formula; space group; case; method; remark; volume [Å³/atom]; expt.
α-gallium orthophosphate; P3₁21, #152; -; MACE-MPA-0 (machine-learned potential); -; 13.8; volume 12.60 Å³/atom (173 K, diffraction)
Be4AgZn; F-43m; -; DFT (PBE); -; 10.5; -
NbW₂MoS₈; Pmm2, #25; (010) in-plane biaxial strain of +2%; r²SCAN+D3(BJ); -; 18.8; -
CePd2Si2; I4/mmm; -0.8% biaxial strain in the (001) plane; DFT (PBEsol); -; 16.9; -
ordered Sc₀.₇₅Al₀.₂₅N; Pm, #6; -; PET-OMAD-S (machine-learned potential); -; 12.4; -
CuAu-I-type GaAs₀.₅Sb₀.₅; -; -; PET-OMat-S (machine-learned potential); -; 26.9; -
InGa₂Al₃P₆; P31m, #157; -; LAK; -; 21.7; -
AgAlSn; I4mm; -; DFT (PBEsol); -; 19.7; -
LiAuTaI₆; R3, #146; -; rev-vdW-DF2; -; 33.3; -
In₃Sn₂; Fmmm, #69; (001) in-plane biaxial strain of +1.6%; SevenNet-0 (machine-learned potential); doubtful: it relaxed to a cell whose proportions differ from the given one's by over 8%; 27.7; -
Ga5AlP4As2; P3m1; -; GFN1-xTB (tight binding); -; 23.9; -
SnC₂O₆; C222, #21; -; RPBE; -; 12.6; -
CuMn₂AsSe₄; Cm, #8; (001) in-plane biaxial strain of -2%; DFT (PBEsol); -; 22.1; -
calcium sulphate; F4̄3m, #216; uniaxially strained by +1% along [111]; RPBE; -; 26.6; unstrained CaSO4 (Cmcm): volume 12.73 Å³/atom (diffraction)
Hf₂Zr₃MoN₆; Cm, #8; -; DFT (PBE); -; 11.6; -
L10 NiFe; -; -; PBE+rVV10L; -; 11.2; volume 11.49 Å³/atom (diffraction)
tungsten carbide; Cmcm, #63; -; PET-OMat-S (machine-learned potential); -; 11.7; WC (P-6m2): volume 10.38 Å³/atom (300 K, diffraction)
bismuth trisulfide; R3̄m, #166; -; MACE-MPA-0+D3(BJ) (machine-learned potential); -; 25.8; Bi2S3 (Pnma): volume 24.91 Å³/atom (diffraction)
HfGeSi₂O₈; Imm2, #44; pressure: 10 GPa; SevenNet-l3i5 (machine-learned potential); -; 9.2; -
Sm2TiAlO6; P4/mmm; at 4.5 GPa; DFT (PBE); -; 11.2; -
B3 zinc(II) oxide; -; (111) in-plane biaxial strain of +2%; PBEsol+D3(BJ); -; 11.9; unstrained ZnO (P63mc): volume 11.90 Å³/atom (298 K, diffraction)
NiO; R-3m; +1% biaxial strain in the (0001) plane; rigid-ion Morse (force field); -; 9.3; unstrained NiO (Fm-3m): volume 9.11 Å³/atom (diffraction)
Sn2GeSe3; P-3m1; -; DFT (PBE); -; 26.3; -
CuInGeSe4; I-4; -1% biaxial strain in the (001) plane; SevenNet-0+D3(BJ) (machine-learned potential); -; 24.6; -
Mo₂RuCuAl₈; Pmm2, #25; (001) in-plane biaxial strain of -2%; r2SCAN meta-GGA; -; 17.1; -
ordered Hg₀.₅Zn₀.₅S₀.₅Se₀.₅; R3m, #160; pressure: 1 GPa; optB88-vdW; -; 24.1; -
LuCo₄B; P6/mmm, #191; -; DFT (PBEsol); -; 11.6; -
Sr₂NiOsO₆; P4/mmm, #123; -; PET-OMat-S (machine-learned potential); -; 12.7; -
Pb3S2Se; Immm; -; DFT (PBEsol); -; 26.6; -
Pb₂ZnCl₆; I4/mmm, #139; -; DFT (PBE); -; 24.9; -
ReSSe; P3̄m1, #164; -; PBE+D3(BJ); -; 17.9; -
HfZr2GeO8; R-3m; -; DFT (PBEsol); -; 10.4; -